## body-centered cubic V
r²SCAN results
electronic DOS in a window of about ±0.4 eV centered on the Fermi energy: 1.508 states/eV per atom

## Ni₂RuAl₃ in #164
LDA results
electronic DOS in a window of about ±0.4 eV centered on the Fermi energy: 0.488 states/eV per atom
Γ-point frequency of the computational cell's topmost phonon branch: 378.6 cm⁻¹
enthalpy of mixing ΔH_mix from the Pm3̄m end members RuAl and NiAl: 5.920 meV atom⁻¹

## Sc4CuAu3 in Im-3m
r²SCAN results
electronic DOS in a window of about ±0.4 eV centered on the Fermi energy: 0.666 states/eV per atom

## cubic TaC
LDA results
electronic DOS in a window of about ±0.4 eV centered on the Fermi energy: 0.304 states/eV per atom

## B2 TiOs in #221
LDA results
electronic DOS in a window of about ±0.4 eV centered on the Fermi energy: 0.226 states/eV per atom

## rock-salt HfN in Fm-3m
PBEsol results
electronic DOS in a window of about ±0.4 eV centered on the Fermi energy: 0.294 states/eV per atom
G_H: 172.6 GPa
Hill-averaged Young's modulus: 432.9 GPa
elastic stiffness coefficient c11: 663.7 GPa
elastic stiffness coefficient c12: 108.6 GPa
elastic stiffness coefficient c44: 124.3 GPa
measured: shear modulus = 202 GPa (cubic), Young's modulus = 498 GPa (rock salt, orientation average from single-crystal elastic constants), C11 = 679 GPa (295 K, neutron scattering), C12 = 119 GPa (rock salt), C44 = 150 GPa (295 K, neutron scattering)

## Ru in Fm-3m
rSCAN results
electronic DOS in a window of about ±0.4 eV centered on the Fermi energy: 1.031 states/eV per atom

## MgSc in #166
LDA results
electronic DOS in a window of about ±0.4 eV centered on the Fermi energy: 1.112 states/eV per atom

## LaHg in #166
r²SCAN results
electronic DOS in a window of about ±0.4 eV centered on the Fermi energy: 1.101 states/eV per atom

## 3C-Ag
PBE results
electronic DOS in a window of about ±0.4 eV centered on the Fermi energy: 0.301 states/eV per atom

## TaTi3C4 in Pm-3m
SCAN results
electronic DOS in a window of about ±0.4 eV centered on the Fermi energy: 0.214 states/eV per atom

## In in #64
WC results
electronic DOS in a window of about ±0.4 eV centered on the Fermi energy: 0.299 states/eV per atom